Simulation summary

formula  space group  system  functional  remark  result  expt.
wurtzite cadmium sulphide  -  (10-10) surface, 7.1 Å thick layer  r2SCAN+D4  -  calculated bandgap energy 2.02 eV  bulk CdS (P63mc): band gap = 2.5 eV
Ti2Pt2GeSi  Pmn21  -  DFT (PBEsol)  doubtful: the average over energy may be far from the value at the Fermi level itself, and can even change the other way  DOS near E_F (about ±0.4 eV) 0.443 states/eV per atom  -
ZrTiN2Cl2  P2/m, #10  2D sheet, 2 layers thick  LDA+U  doubtful: it includes the strain energy of another functional's geometry  cleavage energy E_cl 0.13 J/m^2  -
Hg4SnGeSe8  C2, #5  -  DFT (PBE)  -  cell volume per atom 29.2 Å^3/atom  -
ordered Si0.5Ge0.5  P-6m2, #187  (0001) surface, hydrogen-terminated film, 6.5 Å thick  DFT (PBE)  -  ionization potential 4.56 eV  -
ordered W0.5Mo0.5Te2  Cm, #8  -  rev-vdW-DF2  -  lattice parameter a 14.28 Å; unit-cell parameter b 3.541 Å; length of lattice vector c 6.135 Å; ρ 8.548 g/cm³; avg. NN distance r_NN 2.733 Å; β (conventional cell) 98.25 °  -
InGa2As3  P3m1  (11-20) surface, 4.1 Å film  optB88-vdW  doubtful: it includes the strain energy of another functional's geometry  γ_surf 0.54 J/m^2  -
Ag  Fm-3m  (001) surface, 12.0 Å film  DFT (LDA)  -  avg. NN distance r_NN 2.810 Å; slab thickness between the outermost nuclei 9.951 Å; smallest interatomic separation 2.801 Å  -
cadmium chloride (CdCl2)  R-3m, #166  2D sheet, 5 layers thick  r2SCAN+D3(BJ)  -  calculated min. direct gap 4.297 eV  bulk CdCl2 (R-3m): band gap = 6.4 eV (single crystal, near-normal-incidence reflectance)
AlBiO3  R-3  (11-20) surface, 5.0 Å film  DFT (r2SCAN)  -  γ_surf 0.84 J/m^2  -
cadmium zinc telluride CdZn2Te3  P3m1, #156  neutral F interstitial (F(i)), 24-site supercell  DFT (LDA)  doubtful  net spin magnetic moment per cell 0.000 μ_B; maximum site-projected spin moment 0.000 μ_B  -
tantalum tungsten molybdenum sulfide TaW2MoS8  Pmm2, #25  Bi substitutional on W (Bi(W)) (site 1 of 2), substituted fraction x = 1/4  PBE+D3(BJ)  -  DOS near E_F (about ±0.4 eV) 0.191 states/eV per atom  -
Ag5In3  P-3m1  -  PET-OMat-S (machine-learned potential)  -  polycrystalline shear modulus in the Voigt-Reuss-Hill approximation 10.48 GPa; VRH-averaged elastic modulus E 29.62 GPa; stiffness matrix element C11 80.05 GPa; stiffness matrix element C12 50.53 GPa; stiffness matrix element C13 43.98 GPa; stiffness matrix element C33 76.17 GPa  -
PdNi3Ge2Si2  Pm, #6  -  DFT (LDA)  -  DOS near E_F (about ±0.4 eV) 0.316 states/eV per atom  -
HfZrTi2Nb2N6  C2, #5  -  DFT (PBEsol)  -  cell volume per atom 10.5 Å^3/atom  -
Sr2H2ClBr  P4mm, #99  -  PBE+D3(BJ)  -  calculated widest DOS gap near the Fermi level E_F 4.001 eV; calculated ε(lowest unoccupied) − ε(highest occupied) 4.001 eV  -
In4GaBAl2Sb8  Cm, #8  -  DFT (PBEsol)  -  ΔE_f 0.05 eV atom⁻¹  -
TiMo6 intermetallic  P-1, #2  -  DFT (PBEsol)  -  DOS near E_F (about ±0.4 eV) 0.629 states/eV per atom  -
Nb2W3S5Se5  Cm  sheet, 2 layers  PBE+D3(BJ)  doubtful  vacuum work function 5.36 eV  -
ruthenium iridium oxide RuIr3O8  Cmmm, #65  F substitutional on O (F(O)) (site 3 of 3), dopant: F, 12.5%  DFT (PBE)  -  DOS near E_F (about ±0.4 eV) 0.493 states/eV per atom  -
Sn2HfGeN4  Cm, #8  Sb substitutional on Sn (Sb(Sn)) (site 1 of 2), dopant: Sb, 12.5%  DFT (PBEsol)  -  lattice parameter a 9.386 Å; unit-cell parameter b 5.796 Å; length of lattice vector c 5.266 Å; mean dopant-site bond length (CN = 3) 2.168 Å; relative change in mean atomic volume -0.692 %  -
Bi3SbTe6  Pm, #6  -  PBE+D3(BJ)  -  mean interlayer spacing ⟨d⟩ 10.17 Å  -
H3OCl  -  S substitutional on O (S(O)) in a sheet, substituted fraction x = 1/4  DFT (PBE)  -  calculated widest DOS gap near the Fermi level E_F 5.663 eV; calculated ε(lowest unoccupied) − ε(highest occupied) 5.663 eV  -
alpha-quartz-type beryllium fluoride  -  -  revTPSS  doubtful: it includes the strain energy of another functional's geometry  ΔE_f -3.20 eV atom⁻¹  formation enthalpy = -1027 kJ/mol (298 K, Kubaschewski thermochemical tables)